First-principles data

| formula | space group | system | method | remark | result | measured |
|---|---|---|---|---|---|---|
| CoCu | R-3m | - | MACE-MPA-0 (machine-learned potential) | - | G_VRH 76.98 GPa; Young's modulus (Voigt–Reuss–Hill average) 201.4 GPa; energy per atom referenced to the C2/m structure -0.92 meV atom⁻¹; Hill-averaged Poisson ratio 0.308; polycrystalline longitudinal sound velocity 5.591 km/s; transverse elastic wave velocity in the polycrystal 2.944 km/s | - |
| 1T-HfSe2 | P-3m1 | - | optB88-vdW | - | calculated min. direct gap 1.423 eV | smallest direct gap 2.02 eV (1T, reflectivity) |
| TiMo2TaTe8 | Pmm2 | - | r2SCAN+rVV10 | - | formation enthalpy -0.40 eV per atom | - |
| SrNi2As2 | I4/mmm | -1.2% biaxial strain in the (001) plane | MACE-MPA-0 (machine-learned potential) | - | strain-induced change in total energy 1.603 meV atom⁻¹; average of the two in-plane principal stresses (tension taken as positive) -1.140 GPa | - |
| Ba3Y2S6 | I4/mmm | - | PBEsol | - | unit-cell edge length a 5.116 Å; lattice constant c 24.80 Å; ρ 4.002 g cm⁻³; mean NN distance 2.708 Å; smallest first-neighbour distance of sulfur 2.506 Å; d_max from S to its first coordination shell 2.613 Å | - |
| GeSi3 | R3m | (0001) in-plane biaxial strain of -2.4% | PBEsol | without LO-TO splitting | maximum zone-center phonon frequency (no LO-TO splitting) 514 1/cm | Si0.75Ge0.25 (diamond-type random alloy, Fd-3m): highest zone-centre phonon 502 cm⁻¹ (film, 300 K, Raman scattering) |
| CdZnTe2 | R-3m | - | PET-OMat-S (machine-learned potential) | - | formation enthalpy -0.23 eV per atom | - |
| monoclinic HfO2 | - | (010) in-plane biaxial strain of -1% | PBEsol | - | strain-induced change in total energy 2.089 meV atom⁻¹; average of the two in-plane principal stresses (tension taken as positive) -2.603 GPa | - |
| AgP2 | P21/c | shear strain of +1.5% between the [001] and [010] directions | optB88-vdW | - | calculated min. direct gap 0.691 eV | - |
| Sc3Y2N5 | I4/mmm | - | PET-OMAD-S (machine-learned potential) | - | C44 137.7 GPa; Hill-averaged Poisson ratio 0.185; polycrystalline longitudinal sound velocity 8.533 km/s; transverse elastic wave velocity in the polycrystal 5.306 km/s; Debye temperature from elastic wave velocities 750.4 K | - |
| YScGaN3 | Cmmm | - | PBE | doubtful: it includes the strain energy of another functional's geometry | formation enthalpy -1.08 eV per atom | - |
| ScAlBN3 | P-3m1 | - | PET-OMat-S (machine-learned potential) | - | volume per atom 10.5 Å³ per atom | - |
| fcc Ir | - | - | r²SCAN | - | DOS within ~0.2 eV of E_F 0.893 states/eV per atom; average band velocity magnitude at E_F 8.038 10⁵ m/s; G_VRH 235.9 GPa; Young's modulus (Voigt–Reuss–Hill average) 586.2 GPa; C11 632.2 GPa; C12 253.0 GPa | shear modulus 221 GPa (fcc), Young's modulus 528 GPa (fcc), C11 590 GPa (fcc), C12 242 GPa (single crystal, 300 K) |
| CuGaSeTe | P-6m2 | - | PBE+D3(BJ) | - | lowest optical-branch frequency at the BZ center (negative for an imaginary mode) 21.48 1/cm | - |
| ZnAl2GeN4 | Pm | - | PBE | - | conduction-band effective mass 0.24 m0 | - |
| Tl2Ga2SeTe3 | Fmm2 | - | PET-OMat-S (machine-learned potential) | without LO-TO splitting | maximum zone-center phonon frequency (no LO-TO splitting) 233 1/cm | - |